| formula | symmetry | system | functional | remark | top optical phonon [cm-1] | observed |
|---|---|---|---|---|---|---|
| ordered Cd0.5Zn0.5Se | R3m | - | DFT (PBEsol) | without LO-TO splitting | 211 | - |
| 1T-HfS2 | P-3m1 | - | rev-vdW-DF2 | without LO-TO splitting | 328 | highest zone-centre phonon = 338 cm⁻¹ (Raman at room temperature) |
| Al4TeSeS2 | P3m1 | +1.5% biaxial strain in the (0001) plane, other dimensions held | PBE+D3(BJ) | without LO-TO splitting | 459 | - |
| alpha-Sn | - | - | revTPSS | without LO-TO splitting | 187 | Sn (diamond cubic (alpha-Sn), Fd-3m): highest zone-centre phonon = 198 cm⁻¹ (film, 300 K, Raman spectroscopy) |
| Zr2Au | I4/mmm | - | DFT (PBE) | without LO-TO splitting | 208 | - |
| ordered CdSe0.25Te0.75 | P3m1 | - | SevenNet-l3i5 (machine-learned potential) | without LO-TO splitting | 168 | - |
| Al2BiLaO6 | P4/mmm | - | DFT (PBE) | without LO-TO splitting | 669 | - |
| As3HfSeZr | P4mm | - | DFT (LDA) | without LO-TO splitting | 242 | - |
| ordered Hf0.5Zr0.5Se2 | - | freestanding sheet, uniaxial strain of +1% parallel to the shortest primitive vector | DFT (LDA) | without LO-TO splitting | 245 | - |
| SnGeO4 | P21/c | +1.6% biaxial strain in the (001) plane | rigid-ion Morse (force field) | without LO-TO splitting | 842 | - |
| Y2ScGaN4 | P4mm | on the lattice of Y2ScInN4 | DFT (PBEsol) | without LO-TO splitting | 650 | - |
| GeHgI4 | - | freestanding sheet | DFT (PBEsol) | without LO-TO splitting | 170 | - |
| MgO3Zn2 | P3m1 | - | CHGNet 0.3.0 (machine-learned potential) | without LO-TO splitting | 551 | - |
| BiO6Sr2Ta | Pmm2 | - | rVV10 | without LO-TO splitting | 748 | - |
| ordered Mg0.25Zn0.75Se | Pm-3m | - | SevenNet-0 (machine-learned potential) | without LO-TO splitting | 225 | - |
| MoS2 | - | freestanding sheet | DFT (PBE) | without LO-TO splitting | 458 | - |